Calculated properties

| crystal | space group | case | functional | remark | highest zone-center phonon frequency [cm⁻¹] | expt. |
|---|---|---|---|---|---|---|
| Al1 N1 W2 | P6$_{3}$/mmc, No. 194 | - | PET-OMat-S (machine-learned potential) | without LO-TO splitting | 577 | - |
| zirconia | P4$_{2}$/nmc, No. 137 | [001], [100] shear strain component = +4.5% | PET-OMat-S (machine-learned potential) | without LO-TO splitting | 626 | unstrained ZrO2 (tetragonal, P42/nmc): highest zone-centre phonon = 648 cm⁻¹ (powder, Raman spectroscopy) |